Computed values

## ZnCo₂As in Fm3̄m
PBEsol results
remark: without LO-TO splitting
highest optical phonon frequency at Γ: 229 cm⁻¹

## Ga₅InN₃Sb₃ in Cm
PET-OMat-S (machine-learned potential) results
lowest optical-branch frequency at the BZ center (negative for an imaginary mode): 35.50 cm⁻¹

## CoFe₂Mn in Cmmm
PBEsol results
net magnetization: 1.8 μ_B/atom

## PbSrPI in Pmm2
PBE results
volume: 46 A^3/atom

## VNbSi4 in C2/m
r2SCAN results
ρ: 5.195 g/cm³
mean nearest-neighbour distance: 2.580 angstrom
lattice constant a: 8.593 angstrom
length of lattice vector b: 3.207 angstrom
length of lattice vector c: 6.398 angstrom
conventional-cell β: 111.7 °

## GaIn₂PAs₂ in P3m1, +2% uniaxial strain along [0001]
r2SCAN results
computed bandgap energy: 0.2 eV

## CuGaBiI in P63mc
PBE results
density of electronic states g(E) within roughly 0.2 eV on either side of the Fermi level: 0.527 states/eV per atom

## CuAgMg in Imma, +1% uniaxial strain along [010]
EAM (force field) results
strain energy E_s: 0.395 meV per atom
σ_uniaxial (tensile > 0): 0.723 GPa

## Cd2Zn3S5 in R3m, -2% biaxial strain in the (11-20) plane
PET-OMat-S+D3(BJ) (machine-learned potential) results
volume: 21 A^3/atom

## Pb₂Rh₃Se₂ in R3̄m, at 4 GPa
PBEsol results
density of electronic states g(E) within roughly 0.2 eV on either side of the Fermi level: 0.458 states/eV per atom
temperature of fusion (T_fus): 1153 K
experimental value: Pb2Rh3Se2 (R-3m) at ambient pressure: melting point 1121 K (powder, DTA peak in sealed silica ampoule)

## Ni3N in P6322, -2% biaxial strain in the (0001) plane
PBE+rVV10L results
density of electronic states g(E) within roughly 0.2 eV on either side of the Fermi level: 0.610 states/eV per atom
strain energy E_s: 7.001 meV per atom
mean in-plane stress σ_∥ (positive = tensile): -5.821 GPa

## Cu2NF in P-4m2
PBE results
volume: 12 A^3/atom

## Pb₃Si in R3m, on the lattice of Sn3Si
PBE results
mean nearest-neighbour distance: 2.683 angstrom
average distance from the Pb site to its 4 nearest neighbors: 2.804 angstrom

## BaSr2Zr3O9 in P4/mmm
SevenNet-0 (machine-learned potential) results
volume: 15 A^3/atom

## Al₂NiCo in P3m1
EAM (force field) results
remark: doubtful: it relaxed to a cell whose proportions differ from the given one's by over 8%; without LO-TO splitting
highest optical phonon frequency at Γ: 315 cm⁻¹

## Al₂LuYO₆ in P3̄m1, +2% biaxial strain in the (10-10) plane
PBEsol results
orientationally averaged effective hole mass (harmonic average): 1.240 m_e
strain energy E_s: 7.869 meV per atom
mean in-plane stress σ_∥ (positive = tensile): 5.626 GPa

## GaAlCu₂S₄ in I4̄, -3% biaxial strain in the (001) plane
PBE results
strain along the (001) plane normal: 3.463 %

## cubic HfO2 in Fm-3m
AM05 results
computed minimum direct band gap: 3.692 eV
experimental value: HfO2 (monoclinic, P21/c): smallest direct gap 5.61 eV (powder, 300 K, diffuse reflectance)

## GaIn₅As₆ in P3m1
PBE+D3 results
remark: doubtful: it includes the strain energy of another functional's geometry
heat of formation: -0.2 eV per atom

## HgMgSeTe in Pmm2
PBE+D3 results
volume: 31 A^3/atom

## InWO3 in Pm-3m, started as R-3c
PW91 results
remark: doubtful: it includes the strain energy of another functional's geometry
total energy with respect to the Pm3̄m structure: -1.80 meV per atom

## AlCuRu in F4̄3m, -1.5% biaxial strain in the (111) plane
PBE results
computed bandgap energy: 0.0 eV

## GaInS₂, 2D sheet
PBE results
computed bandgap energy: 2.1 eV

## GaB5N5P in Cm
PET-MAD-S 1.6+D3(BJ) (machine-learned potential) results
modulus of rigidity (Hill average): 55.37 GPa
VRH-averaged elastic modulus E: 134.8 GPa

## Al₆NbTa in Cmmm, -1.5% biaxial strain in the (010) plane
PBEsol results
lowest optical-branch frequency at the BZ center (negative for an imaginary mode): 148.5 cm⁻¹

## RuMo₂N₃ in Cmc2₁
MACE-MPA-0 (machine-learned potential) results
heat of formation: -0.1 eV per atom

## Nb₃CS₂ in P3̄m1, at 3 GPa
PBEsol results
volume: 14 A^3/atom

## Sn₂Te₃S in Cm
r²SCAN+D3(BJ) results
smallest first-neighbour distance of tellurium: 2.884 angstrom
distance from tellurium to the furthest atom in its first coordination sphere: 3.810 angstrom

## 2H-GaAs
PBE results
volume: 24 A^3/atom
experimental value: GaAs (F-43m): volume 22.59 Å³/atom (diffraction)

## AlSc₂N₃ in P3̄m1
GW (G0W0@LDA) results
computed minimum direct band gap: 3.080 eV

## Ge₂SSe, 2D sheet, +4.8% biaxial strain in its plane
WC results
conduction band minimum below the vacuum level: 3.7 eV

## MoWO₆ in Fm3̄m, -1.2% biaxial strain in the (001) plane
r2SCAN results
volume: 13 A^3/atom